Q: What does r2SCAN give for Y2GaSn3 (Amm2)?
A: The cell volume per atom is 25 Å3/atom.

Q: What does r²SCAN+rVV10 give for monoclinic Br$_{6}$HgSn$_{2}$ (C2/m)?
A: The cell volume per atom is 30 Å3/atom.

Task: estimate the PBEsol result for orthorhombic N$_{2}$Zr$_{3}$ (Immm).
Answer: cell volume per atom 14 Å3/atom

Q: What does rev-vdW-DF2 give for rhombohedral zinc phosphorus triselenide (Zn$_{2}$P$_{2}$Se$_{6}$) (R$\bar{3}$)?
A: The cell volume per atom is 23 Å3/atom.

Q: What does r²SCAN+rVV10 give for cubic ScTh (Fd$\bar{3}$m)?
A: The cell volume per atom is 28 Å3/atom.

Q: What does r²SCAN+rVV10 give for vacancy-ordered double perovskite Tl2ZrCl6 (Fm-3m)?
A: The cell volume per atom is 27 Å3/atom.

Q: What does r2SCAN give for hexagonal Ir$_{2}$Li$_{3}$Pd (P$\bar{6}$m2)?
A: The cell volume per atom is 13 Å3/atom.

Task: estimate the r2SCAN result for orthorhombic GdH$_{4}$Os (C222$_{1}$).
Answer: cell volume per atom 9 Å3/atom

Task: estimate the r²SCAN+rVV10 result for Ta3Te2 (I4/mmm).
Answer: cell volume per atom 22 Å3/atom

Q: What does HSE06 give for MgSc2S4 (Imma)?
A: The cell volume per atom is 20 Å3/atom.
As measured, MgSc2S4 (Fd-3m) has a volume of 21.43 Å³/atom (diffraction).

Q: What does HSE06 give for tetragonal O$_{4}$SiSn (I4$_{1}$/amd)?
A: The cell volume per atom is 11 Å3/atom.

Task: estimate the r²SCAN+rVV10 result for monoclinic AgC$_{2}$ISc$_{4}$ (P2/m).
Answer: cell volume per atom 18 Å3/atom

Task: estimate the PBEsol result for tetragonal Lu$_{2}$MgPd$_{3}$ (P4/mmm).
Answer: cell volume per atom 18 Å3/atom

Q: What does r2SCAN give for tetragonal lithium magnesium phosphate (LiMgPO$_{4}$) (I$\bar{4}$)?
A: The cell volume per atom is 12 Å3/atom.
As measured, LiMgPO4 (Pnma) has a volume of 10.05 Å³/atom (diffraction).

Q: What does r2SCAN give for BaPd2Si (Pmmn)?
A: The cell volume per atom is 23 Å3/atom.

Task: estimate the r2SCAN result for rhombohedral Co$_{5}$Ni$_{15}$P$_{6}$Ti$_{3}$ (R3m).
Answer: cell volume per atom 11 Å3/atom

Task: estimate the LDA result for cubic PtZr$_{3}$ (Pm$\bar{3}$n).
Answer: cell volume per atom 19 Å3/atom

Q: What does r²SCAN+D4 give for monoclinic hafnium carbodiimide (Hf(CN$_{2}$)$_{2}$) (P2/m)?
A: The cell volume per atom is 15 Å3/atom.

Q: What does optB86b-vdW give for tetragonal lutetium oxychloride (LuOCl) (P4/nmm)?
A: The cell volume per atom is 16 Å3/atom.

Q: What does r2SCAN give for trigonal GaSeTl (P$\bar{3}$m1)?
A: The cell volume per atom is 28 Å3/atom.

Task: estimate the r2SCAN result for cubic Ag$_{6}$InMg (Fm$\bar{3}$m).
Answer: cell volume per atom 18 Å3/atom

Q: What does r²SCAN+rVV10 give for Th(CN2)2 (I4/mcm)?
A: The cell volume per atom is 13 Å3/atom.

Task: estimate the r2SCAN result for orthorhombic Cu$_{5}$LaP$_{3}$ (Cmcm).
Answer: cell volume per atom 15 Å3/atom

Q: What does r2SCAN give for trigonal CaO$_{6}$Pt$_{2}$ (P$\bar{3}$1m)?
A: The cell volume per atom is 13 Å3/atom.

Q: What does r2SCAN give for tetragonal GaOs$_{2}$V (I4/mmm)?
A: The cell volume per atom is 14 Å3/atom.

Q: What does r2SCAN give for D019 Ti3In (P63/mmc)?
A: The cell volume per atom is 18 Å3/atom.

Q: What does r2SCAN give for tetragonal Br$_{2}$LuNdO$_{2}$ (P4/nmm)?
A: The cell volume per atom is 21 Å3/atom.

Q: What does r2SCAN give for orthorhombic AcSn$_{4}$ (Cmmm)?
A: The cell volume per atom is 29 Å3/atom.

Q: What does r2SCAN give for monoclinic Be$_{2}$In$_{2}$Te$_{5}$ (C2)?
A: The cell volume per atom is 30 Å3/atom.

Q: What does r2SCAN give for antifluorite dirhodium phosphide?
A: The cell volume per atom is 14 Å3/atom.
In experiments on Rh2P (Fm-3m), the volume is 13.85 Å³/atom (diffraction).

Q: What does r²SCAN+rVV10 give for rhombohedral Ba$_{2}$P (R$\bar{3}$m)?
A: The cell volume per atom is 50 Å3/atom.

Task: estimate the r2SCAN result for hexagonal P$_{4}$Ta$_{3}$Zr (P$\bar{6}$m2).
Answer: cell volume per atom 17 Å3/atom